First-principles data

Y6MgFe2 intermetallic (Immm) was studied in r2SCAN, where its volume equals 27 Å³/atom. D024 Pd3Zr was studied in r2SCAN, where its volume equals 16 Å³/atom. In the lab, it shows a volume of 15.74 Å³/atom (diffraction). Within HSE06, ZrGeO4 (I41/amd) is found to have a volume of 12 Å³/atom. Measurements on ZrGeO4 (I41/a) find a volume of 10.41 Å³/atom (diffraction). Within r2SCAN+rVV10, the barium hafnium oxide Ba4Hf3O10 (I4/mmm) is found to have a volume of 15 Å³/atom. Within r2SCAN, Hf3Ti2Sb3 (P63/mcm) is found to have a volume of 20 Å³/atom. ZrNiGa intermetallic (P-62m) was studied in r2SCAN+rVV10, where its volume equals 15 Å³/atom. the strontium magnesium nickel phosphide Sr7Mg16NiP16 (Cm) was studied in PBEsol, where its volume equals 22 Å³/atom. the hafnium vanadium nitride Hf4VN4 (I4/m) was studied in r2SCAN, where its volume equals 12 Å³/atom. Sr2SiS4 (Pnma) was studied in r2SCAN+rVV10, where its volume equals 24 Å³/atom. Within r2SCAN, GdFe4Al8 (I4/mmm) is found to have a volume of 15 Å³/atom. Within r2SCAN+rVV10, C3Hf4N (R-3m) is found to have a volume of 12 Å³/atom. Within r2SCAN+U, the dysprosium manganese oxide DyMn2O5 (Pbam) is found to have a volume of 11 Å³/atom.